Simulation summary

According to PBEsol, Ga₂AlBP₄ (I4̄2m) (remark: doubtful) has a static dielectric constant κ of 12.1.
At the PBEsol level, Mg₄InGaNb₂N₈ (Pm) shows a static dielectric constant κ of 11.4.
According to PBEsol, MgTiRhIn (F4̄3m) (remark: doubtful) has a static dielectric constant κ of 42.6.
At the PBEsol level, LiBeP (R3̄m) shows a static dielectric constant κ of 11.7.
At the PBEsol level, ScNaTe₂ (P3̄m1) (remark: doubtful) shows a static dielectric constant κ of 19.7.
At the r2SCAN level, C-type lutetium pyrosilicate shows a static dielectric constant κ of 8.5.
At the r²SCAN+D3(BJ) level, Fr₂CuAgTiTe₄ (C222) shows a static dielectric constant κ of 9.1.
At the r2SCAN level, InS (Pnnm) (-4.5% biaxial strain in the (010) plane, other dimensions held) shows a static dielectric constant κ of 15.4.
According to PBEsol, BaSeBr (Immm) (keeping the BaSeI lattice) has a static dielectric constant κ of 9.7.
Experiment gives MgSnO3 (phase not stated) a static permittivity of 33 (ceramic, 293 K, at 1 MHz). At the r2SCAN level, magnesium metastannate (MgSnO₃) (Imma) shows a static dielectric constant κ of 17.5.
According to r2SCAN, LiRhS₂ (P3̄m1) ([0001], [11̄00] shear strain component = +1.5%) has a static dielectric constant κ of 16.7.
Experiment gives LaGaO3 (Pnma) a static permittivity of 27 (by microwave measurement, on a polycrystal). At the r2SCAN level, orthorhombic LaGaO3 (Pnma) (-1.5% biaxial strain in the (001) plane) shows a static dielectric constant κ of 25.6.
At the r²SCAN+D3(BJ) level, Zn2AsBr (I-42d) shows a static dielectric constant κ of 12.5.
In experiments on unstrained SrHfO3 (orthorhombic perovskite, Pnma), the static permittivity is 26.2 (300 K, parallel-plate capacitance). At the r2SCAN level, strontium hafnate (SrHfO₃) (Cmcm) ((001)-plane biaxial strain: +1.5%) shows a static dielectric constant κ of 31.2.
As measured, ZnSiP2 (I-42d) at ambient pressure has a static permittivity of 11.52 (average over crystal directions). According to PBEsol, chalcopyrite zinc silicon phosphide (P = 10 GPa) (remark: doubtful) has a static dielectric constant κ of 12.0.
At the PBEsol level, BeAlGaTe3Se (P1) (remark: doubtful) shows a static dielectric constant κ of 11.5.
According to r2SCAN, Li₃Ti₃Ir₃SnSi₂ (Imm2) has a static dielectric constant κ of 29.6.
When unstrained CdS (wurtzite, P63mc) is measured, the static permittivity is 8.7 (298 K, clamped). According to r²SCAN+D3(BJ)-ATM, wurtzite cadmium sulphide (-1% uniaxial deformation along [0001]) has a static dielectric constant κ of 8.7.
In experiments on unstrained La2O3 (P-3m1), the static permittivity is 30 (approximate). At the PBEsol level, hexagonal lanthana (P3̄m1) (+3% uniaxial deformation along [112̄0]) shows a static dielectric constant κ of 27.8.
When CsNO3 (P31) is measured, the static permittivity is 8.3 (along c, 298 K, at 0.5 MHz). According to r2SCAN, cesium nitrate (CsNO₃) (Pmmn) has a static dielectric constant κ of 5.6.
According to r2SCAN, Ruddlesden-Popper Ba₂ZrO₄ (I4/mmm) (P = 9 GPa) has a static dielectric constant κ of 26.1.
According to PBEsol, KGaSe₂ (I4̄2d) has a static dielectric constant κ of 11.1.
When unstrained ZrO2 (phase not stated) is measured, the static permittivity is 25. According to r2SCAN, zirconium dioxide (ZrO₂) (Pbca) (keeping the SnO₂ lattice) has a static dielectric constant κ of 19.4.
At the r2SCAN level, Sn₂Cd₃SSe₄ (Imm2) shows a static dielectric constant κ of 9.2.